DFT results

CaCoOS (Cmc21), +4.5% shear strain between [010] and [100] by PBEsol -> magnetization M 0.0 μB per atom
HfVWSi6 (Fmm2) by optB88-vdW (remark: doubtful: it includes the strain energy of another functional's geometry) -> formation energy per atom -0.2 eV atom⁻¹
AlB2-type NbB2 (P6/mmm) by HSE06 (remark: without LO-TO splitting) -> highest Γ-point phonon frequency 819 1/cm
MgTiO3 (R32), on the lattice of MgHfO3 by HSE06+BSE -> lowest direct exciton binding energy 0.496 eV, lowest optically allowed excitonic transition energy 2.542 eV
Sr3CaPb2Sn2O12 (P1) by r2SCAN -> average electron effective mass 0.49 m0
CuPtNiAl3 (P4mm) by LDA -> atomic volume 13 Å3/atom
IrCuAl2 (P-6m2) by PBEsol -> DOS within ~0.2 eV of E_F 0.539 states/eV per atom, average v_F 4.971 10⁵ m/s, G_H 74.68 GPa, aggregate Young's modulus Y (VRH) 194.3 GPa, elastic stiffness c11 255.2 GPa, elastic stiffness c12 94.97 GPa
SrMgAg2Zn2 (P-3m1) by r2SCAN -> DOS within ~0.2 eV of E_F 0.399 states/eV per atom, Drude plasma energy ħω_p averaged over directions 6.043 eV, intraband plasma frequency ω_p (E ∥ ab) 6.849 eV, c-axis Drude plasma frequency 3.965 eV, direction-averaged resistivity scaling figure of merit (ρ_0λ) 12.30 10⁻¹⁶ Ω m², resistivity–mean free path product in the basal plane 9.875 10⁻¹⁶ Ω m²
Y2ZrCu3 (P-3m1) by PBEsol -> resistivity–mean free path product in the basal plane 10.04 10⁻¹⁶ Ω m², (ρλ)_c 12.49 10⁻¹⁶ Ω m², polycrystalline Poisson's ratio ν (Hill average) 0.341, longitudinal wave speed c_L in a polycrystal 4.449 km s⁻¹, transverse sound velocity v_t of the polycrystalline aggregate 2.183 km s⁻¹, Debye characteristic temperature from elastic data 274.1 K
Ti2RuZn (P4/mmm) by PBEsol -> softest optical mode frequency at q = 0 (negative if unstable) 156.6 1/cm
SrAlGaPo4 (I222) by PET-MAD-S 1.6+D3(BJ) (machine-learned potential) -> formation energy per atom -0.7 eV atom⁻¹
Rb4H2O2BrCl (Pm) by r2SCAN+D3(BJ)-ATM -> formation energy per atom -1.7 eV atom⁻¹
bcc SF6 (Im-3m), at 8 GPa by PBEsol+D3(BJ) -> atomic volume 11 Å3/atom; vs measured: SF6 (C2/m) at ambient pressure: volume 12.64 Å³/atom (diffraction)
Cd3HgZn2Te3Se3 (Cm) by HSEsol -> hole conductivity effective mass (directional harmonic mean) 0.210 m0, energy of mixing ΔE_mix (reference states: Cd3HgZn2Te6 and Cd3HgZn2Se6, both in space group Cm) 12.87 meV per atom
Ru2NiAl3 (P-3m1), at 5 gigapascals by WC -> DOS within ~0.2 eV of E_F 0.231 states/eV per atom
Pb3SeTe2 (Immm) by PET-OMAD-S (machine-learned potential) -> atomic volume 32 Å3/atom